{"formula": "(0 0 1)-oriented diamond cubic silicon surface", "sg": "Fd3̄m, cubic", "case": "4.1 Å film with H-terminated surfaces", "xc": "PET-OMat-S (machine-learned potential)", "surface energy γ relative to the bulk crystal and gas-phase H₂ [J/m²]": 0.373}
{"formula": "Sc2AlN3", "sg": "P-3m1", "xc": "BLYP", "volume [Å³/atom]": 10.9}
{"formula": "Na₂NiO₂", "sg": "C2/m, monoclinic", "case": "Cu_Ni defect, 1/7 substitution", "xc": "r²SCAN", "net magnetic moment of the simulation cell (spin only) [μB]": 1, "largest local spin magnetic moment μ_spin [μB]": 0.616}
{"formula": "C54 TiGe2", "sg": "Fddd", "case": "(001) surface, 6.6 Å film", "xc": "GGA-PBE", "work function Φ [eV]": 3.97}
{"formula": "(1 1 1)-oriented bcc iron surface", "case": "14.6 Å thin film", "xc": "GGA-PBE", "work function Φ [eV]": 3.97, "lab value": "work function = 4.81 eV (bcc, single crystal, (111) face, photoemission)"}
{"formula": "(0 0 1)-oriented YSc₂N₃ surface", "sg": "Immm, orthorhombic", "case": "9.8 Å thin film", "xc": "HSEsol", "electron affinity (EA) [eV]": 3.19}
{"formula": "Ge₅SSe₂Te₂", "sg": "Cm, monoclinic", "xc": "GGA-PBEsol", "E_form [eV/atom]": -0.19}
{"formula": "InGaO2", "sg": "R3m", "case": "sheet, 3 layers", "xc": "PBE+D3(BJ)", "remark": "doubtful", "work function Φ [eV]": 5.43}
{"formula": "VReSi₄", "sg": "C2/m, monoclinic", "xc": "PET-OMat-S (machine-learned potential)", "volume [Å³/atom]": 12.9}
{"formula": "GaAlO₃", "sg": "R3c, rhombohedral", "case": "Zn_Ga defect, 1/8 substitution", "xc": "MACE-MPA-0 (machine-learned potential)", "ΔE_sub [eV]": 2.24}
{"formula": "(0 1 0)-oriented PtNiSi₂ surface", "sg": "Pmn2₁, orthorhombic", "case": "16.2 Å thin film", "xc": "GGA-PBEsol", "work function Φ [eV]": 4.94}
{"formula": "MgZn₃Ge₂Si₂N₈", "sg": "P1, triclinic", "xc": "PET-OMat-S (machine-learned potential)", "vt (polycrystal) [km s⁻¹]": 4.537, "θD from elastic constants [K]": 670.1}
{"formula": "(0 0 1)-oriented barium tellurite surface", "sg": "P2₁/m, monoclinic", "case": "6.8 Å thin film", "xc": "MACE-MPA-0 (machine-learned potential)", "surface energy [J/m²]": 0.19}
{"formula": "(0 1 0)-oriented ZrWGe₂Si₂ surface", "sg": "Amm2, orthorhombic", "case": "7.1 Å thin film", "xc": "r²SCAN+D3(BJ)", "density of electronic states g(E) within roughly 0.2 eV on either side of the Fermi level [states/eV per atom]": 0.645}
{"formula": "CaLi2", "sg": "I41/amd", "case": "Na substituting for Ca, 1 in 8", "xc": "GGA-PBEsol", "cell parameter a [angstrom]": 6.117, "cell length c [angstrom]": 8.658, "mean dopant–neighbour distance over the 16 closest atoms [angstrom]": 3.628, "change in average atomic volume [%]": -0.807}
{"formula": "IrMoO₅", "sg": "Amm2, orthorhombic", "xc": "r²SCAN", "density of electronic states g(E) within roughly 0.2 eV on either side of the Fermi level [states/eV per atom]": 0.248}
{"formula": "(1 0 0)-oriented PtNiAl₂ surface", "sg": "Pmn2₁, orthorhombic", "case": "6.2 Å thin film", "xc": "GGA-PBE", "density of electronic states g(E) within roughly 0.2 eV on either side of the Fermi level [states/eV per atom]": 0.460}
{"formula": "(0 1 0)-oriented HgP₄ surface", "sg": "P2₁/c, monoclinic", "case": "10.4 Å thin film", "xc": "r²SCAN", "average nearest-neighbor distance [angstrom]": 2.260, "geometric slab thickness excluding atomic radii [angstrom]": 9.536, "min. internuclear distance [angstrom]": 2.138}
{"formula": "(0001)-oriented hcp rhodium metal surface", "sg": "P6₃/mmc, hexagonal", "case": "4.4 Å thin film", "xc": "LDA", "calculated energy band gap [eV]": 0.00, "lab value": "bulk Rh (Fm-3m): band gap = 0 eV (a metal, no gap)"}
{"formula": "In2Al5Ga3Sb10", "sg": "Pm", "xc": "GGA-PBEsol", "E_form [eV/atom]": -0.09}
{"formula": "wurtzite AlP", "sg": "P63mc", "case": "Sn substituting for Al, 1 in 18", "xc": "SCAN", "remark": "doubtful: it includes the strain energy of another functional's geometry", "ΔE_sub [eV]": 2.54}
{"formula": "gallium(II) selenide", "sg": "P6̄m2, hexagonal", "case": "2D slab, layer count 4", "xc": "r²SCAN+D3(BJ)", "electron affinity (EA) [eV]": 3.84, "lab value": "GaSe (phase not stated): electron affinity = 3.35 eV"}
{"formula": "TiSSe", "case": "Bi substituting for Se in a sheet, 1 in 12", "xc": "PET-OMat-S (machine-learned potential)", "ΔE_sub [eV]": 1.51}
{"formula": "α-Ta2C", "sg": "P-3m1", "case": "B substituting for C, 1 in 9", "xc": "LDA", "density of electronic states g(E) within roughly 0.4 eV on either side of the Fermi level [states/eV per atom]": 0.323}
{"formula": "AlB2N3", "sg": "I-4m2", "case": "(100) surface, 4.1 Å film", "xc": "GGA-PBEsol", "surface energy [J/m²]": 2.63}
{"formula": "Nb2CN", "sg": "Imm2", "xc": "GGA-PBEsol", "remark": "doubtful: it includes the strain energy of another functional's geometry", "E_form [eV/atom]": -0.94}
{"formula": "TiNiS2", "sg": "Imm2", "xc": "LDA", "remark": "doubtful: it includes the strain energy of another functional's geometry", "E_form [eV/atom]": -1.18}
{"formula": "rock-salt YSb", "sg": "Fm-3m", "case": "(110) surface, 13.0 Å film", "xc": "optB88-vdW", "surface energy [J/m²]": 1.23}
{"formula": "Al₃PAsSb", "sg": "P3m1, trigonal", "case": "Si_Al defect (next to 3 As and 1 Sb), 16.7% Si doping", "xc": "MS2", "calculated E_LUMO − E_HOMO [eV]": 0.000}
{"formula": "(112̄0)-oriented BaTl₂ surface", "sg": "P6₃/mmc, hexagonal", "case": "7.9 Å thin film", "xc": "GGA-PBEsol", "average nearest-neighbor distance [angstrom]": 3.306, "geometric slab thickness excluding atomic radii [angstrom]": 5.521, "min. internuclear distance [angstrom]": 3.142}
{"formula": "tetragonal PTO", "sg": "P4mm, tetragonal", "xc": "GGA-PBEsol", "cell parameter a [angstrom]": 3.875, "cell length c [angstrom]": 4.190, "lab value": "a = 3.904, c = 4.151 Å (tetragonal)"}
{"formula": "(112̄0)-oriented Al₂CTe surface", "sg": "R3m, rhombohedral", "case": "7.3 Å thin film", "xc": "HSE", "calculated energy band gap [eV]": 1.49}